DFT results

wurtzite indium phosphide(101̄0) slab in P6₃mc, no. 186, 7.1 Å thick layer
functional: DFT (LDA)
computed electronic band gap: 1.15 eV
observed: InP (P63mc): band gap = 1.42 eV (nanostructure, 300 K, photoluminescence)

monoclinic W₂MoS₅Te in Cm, no. 8, neutral missing S atom (site 1 of 5), 27-atom supercell
functional: vdW-DF-cx
computed widest band gap in the vicinity of the Fermi level: 0.355 eV
computed E_gap (HOMO-LUMO): 0.355 eV

trigonal Mg₂ZnO₃ in P3̄m1, no. 164, neutral Mg-on-Zn antisite defect, 24-atom supercell
functional: HSE06@PBE
computed widest band gap in the vicinity of the Fermi level: 5.217 eV
computed E_gap (HOMO-LUMO): 5.217 eV

hexagonal titanium arsenide (TiAs) in P6₃/mmc, no. 194, (112̄0) surface, 9.1 Å thick layer
functional: DFT-PBE
mean nearest-neighbour distance: 2.500 Å
slab thickness d between the centres of the outermost atoms: 7.792 Å
minimum nearest-neighbour distance: 2.442 Å

triclinic TiSnSe₄O₁₂ in P1̄, no. 2
functional: MACE-MPA-0 (machine-learned potential)
formation energy from the elements: -1.45 eV per atom

monoclinic iridium(III) bromide (IrBr₃) in C2/m, no. 12, atomically thin sheet, 1L
functional: PBE+D3(BJ)
cleavage energy: 0.26 J/m^2

3R-zinc indium sulfide, neutral missing S atom (next to 3 In), 28-atom supercell
functional: PBE+D3(BJ)
average outward breathing displacement of the defect's nearest neighbours: -0.308 Å
maximum host-atom displacement: 0.308 Å

rhombohedral ordered Mg₀.₅Zn₀.₅O(112̄0) slab in R3̄m, no. 166, 7.5 Å thick layer
functional: DFT (r2SCAN)
γ_surf: 2.11 J/m^2

trigonal vanadium disulfide (VS₂) in P3̄m1, no. 164, atomically thin sheet, 2 monolayers
functional: DFT (LDA)
work function: 5.77 eV

monoclinic ordered InSe₀.₇₅S₀.₂₅ in C2/m, no. 12, atomically thin sheet, 1L
functional: DFT (LDA)
remark: doubtful: it includes the strain energy of another functional's geometry
formation energy from the elements: -0.46 eV per atom

hexagonal dihafnium sulfide (Hf₂S) in P6₃/mmc, no. 194, substitutional Zr impurity at the Hf site, on 1 of 16 sublattice sites
functional: DFT-PBE
cell parameter a: 3.387 Å
c: 11.79 Å
⟨dNN⟩ (dopant site, 3-fold coordination): 2.636 Å
change in cell volume per atom: 0.304 %

triclinic Ta₂Nb₂As₃P in P1, no. 1
functional: PET-MAD-S 1.6 (machine-learned potential)
formation energy from the elements: -0.79 eV per atom

rhombohedral Mg₅Ge(101̄0) slab in R32, no. 155, 6.3 Å thick layer
functional: DFT-PBEsol
DOS near EF (about ±0.2 eV): 0.446 states/eV per atom

Hf4CN3 in Pm-3m
functional: DFT-PBE
polycrystalline transverse sound velocity: 3.571 km/s
Debye temperature from elastic constants: 515.1 K

trigonal potassium tellurite (K₂TeO₃) in P3̄, no. 147
functional: HSE06@PBE
computed electronic band gap: 4.74 eV

InGa3Te4 in P3m1, under +2% of biaxial strain in the (0001) plane
functional: HSE03
remark: doubtful: the step to a band edge, which was taken from another method's bands, may not hold here
computed E_gap (HOMO-LUMO): 0.129 eV

trigonal Al₃PAsSb(112̄0) slab in P3m1, no. 156, 8.2 Å thick layer
functional: DFT (LDA)
electron affinity (EA): 4.35 eV

orthorhombic potassium plumbate (K₂PbO₃) in Cmcm, no. 63
functional: HSE03
computed electronic band gap: 2.40 eV

trigonal YMoSe₃ in P3m1, no. 156, atomically thin sheet, 2 monolayers
functional: PBE+D3(BJ)
remark: doubtful
work function: 4.36 eV

NbWSSe3 in P3m1, neutral W-on-Se antisite (site 2 of 3), 24-atom cell
functional: rev-vdW-DF2
DOS near EF (about ±0.4 eV): 0.451 states/eV per atom

hexagonal TaMoS₂Se₂ in P6̄m2, no. 187, substitutional As impurity at the Se site, on 1 of 8 sublattice sites
functional: PBE+D3(BJ)
remark: doubtful
DOS near EF (about ±0.4 eV): 0.515 states/eV per atom

hexagonal FeGe in P6/mmm
functional: DFT (LDA)
remark: doubtful: it includes the strain energy of another functional's geometry
formation energy from the elements: -0.25 eV per atom

θ-TaN in P-6m2, (11-20) surface, 4.4 Å film
functional: PET-OMAD-S (machine-learned potential)
γ_surf: 3.06 J/m^2

tetragonal AlInGa₂Sb₄ in P4̄2m, no. 111
functional: DFT (r2SCAN)
formation energy from the elements: -0.22 eV per atom

trigonal Pb₂CdI₆ in P3m1, no. 156, substitutional Ag impurity at the Pb site (site 1 of 2), on 1 of 8 sublattice sites
functional: HSEsol
computed widest band gap in the vicinity of the Fermi level: 2.596 eV
computed E_gap (HOMO-LUMO): 0.000 eV
net spin magnetic moment per cell: 1 μ_B
highest spin moment of any atom: 0.151 μ_B

hexagonal Hf₅Zr in P6̄m2, no. 187, substitutional Ta impurity at the Hf site (site 2 of 3), on 1 of 20 sublattice sites
functional: DFT-PBE
DOS near EF (about ±0.4 eV): 0.908 states/eV per atom

cubic iron (Fe) in Fm3̄m, no. 225, (001) surface, 3.4 Å thick layer
functional: DFT-PBE
remark: doubtful: it includes the strain energy of another functional's geometry
γ_surf: 3.30 J/m^2
observed: Fe (Im-3m): mean surface energy = 2.1 J/m² (generally measured just below the melting point)

wurtzite aluminum arsenide
functional: MACE-MPA-0+D3(BJ) (machine-learned potential)
cell volume per atom: 22.9 Å^3/atom
observed: AlAs (F-43m): volume = 22.67 Å³/atom (diffraction)

tetragonal MnNi₃Al₄ in P4/mmm, no. 123
functional: DFT-PBEsol
formation energy from the elements: -0.57 eV per atom

tetragonal BaSrHf₂O₆(100) slab in I4̄2m, no. 121, 11.7 Å thick layer
functional: vdW-DF-C09
ionization potential: 5.62 eV

ε-Cu₃Sn(100) slab in Pmmn, no. 59, 4.3 Å thick layer
functional: DFT-PBEsol
DOS near EF (about ±0.2 eV): 0.512 states/eV per atom

C40 NbSi2 in P6222, (0001) surface, 8.8 Å film
functional: DFT-PBE
remark: doubtful: it includes the strain energy of another functional's geometry
γ_surf: 2.27 J/m^2